DFT results

* trigonal Zn3MgO4 (space group P3m1), biaxial ε_∥ = +2.4%, (0001) plane: rigid-ion Morse (force field) volume 11.8 Å³ per atom
* WC-type VN: PBEsol volume 8.4 Å³ per atom [lab value: VN (Fm-3m): volume 8.77 Å³/atom (diffraction)]
* rhombohedral InBSb2 (space group R3m): MACE-MPA-0 (machine-learned potential) volume 26.2 Å³ per atom
* hexagonal SnGe2C (space group P-6m2): AM05 volume 19.3 Å³ per atom
* tetragonal Zr2Cu (space group I4/mmm): PBE volume 19.5 Å³ per atom [lab value: volume 19.33 Å³/atom (diffraction)]
* rhombohedral Al4InP5 (space group R3m), +1% [0001] uniaxial strain: PBEsol volume 21.5 Å³ per atom
* rock-salt HfN (space group Fm-3m): RPBE volume 12.0 Å³ per atom [lab value: volume 11.53 Å³/atom (diffraction)]
* tetragonal SnRuSr2O6 (space group P4/mcc): PBEsol volume 12.6 Å³ per atom
* orthorhombic Bi2NiFe (space group Cmmm): MACE-MPA-0 (machine-learned potential) volume 20.4 Å³ per atom
* orthorhombic FeWB (space group Fmmm): PET-OMat-S (machine-learned potential) volume 11.1 Å³ per atom
* monoclinic Nb3Ta3Br16 (space group Cm), biaxial ε_∥ = +1%, (001) plane: PBE+D3(BJ) volume 25.6 Å³ per atom
* wurtzite ZnS (space group P63mc): PBEsol volume 19.2 Å³ per atom [lab value: volume 19.81 Å³/atom (diffraction)]
* SnGeSi4O12 (space group C2): PBEsol volume 13.5 Å³ per atom
* rutile VO2 (space group P42/mnm): PET-OMat-S (machine-learned potential) (remark: doubtful: it relaxed to a cell whose proportions differ from the given one's by over 8%) volume 10.3 Å³ per atom [lab value: volume 9.77 Å³/atom (diffraction)]
* rhombohedral SnAl2CaO6 (space group R32): r²SCAN volume 10.0 Å³ per atom
* cubic WO3 (space group Pm-3m): PBEsol volume 13.8 Å³ per atom [lab value: WO3 (P21/c): volume 13.22 Å³/atom (diffraction)]